Computed values

- cesium hexaiodostannate double perovskite, +2% axial strain along [001] at fixed cross-section: PET-OMAD-S (machine-learned potential) (remark: without LO-TO splitting) top zone-centre optical mode 159 cm-1
- tetragonal stannous oxide, under biaxial strain of +1.6% in the (001) plane, other dimensions fixed: PBE+D3(BJ) calculated direct gap Eg,dir 1.900 eV [measured: unstrained SnO (P4/nmm): smallest direct gap = 2.27 eV]
- Mg2CdZnO4 [Pm], -2% biaxial strain in the (001) plane: PBE0@PBE calculated direct gap Eg,dir 3.528 eV
- tungsten trisulphide [P6/mmm, No. 191], at 4 GPa: PBEsol DOS near EF (about ±0.4 eV) 0.526 states/eV per atom
- GeCrTe₃, free-standing 2D crystal, in-plane strain: +1%, biaxial: PBE EA 4.60 eV
- IrV2NbO8 [C2/m]: SCAN net magnetic moment μ 0.17 μ_B/atom
- ZrWSi₄ [P2, No. 3]: MACE-MPA-0 (machine-learned potential) bulk modulus B 197 GPa
- ordered CdS₀.₅Se₀.₅ [P4̄m2, No. 115]: PBE calculated direct gap Eg,dir 0.691 eV
- GdH3O3 [P63/m], -1% biaxial strain in the (0001) plane: PBE strain along the (0001) plane normal 0.719 %
- Ti₂HfMoC₄ [P2/m, No. 10], +2.4% [001] uniaxial strain: PBEsol DOS near EF (about ±0.2 eV) 0.394 states/eV per atom
- MgGe2PbO5 [P3m1], on the lattice of MgGe2SnO5: optB88-vdW DOS near EF (about ±0.2 eV) 0.159 states/eV per atom
- NaFeF3 [Cmcm]: MACE-MPA-0 (machine-learned potential) (remark: doubtful: it relaxed to a cell whose proportions differ from the given one's by over 8%) average volume per atom 12.8 Å³/atom [measured: volume = 11.95 Å³/atom (300 K, diffraction)]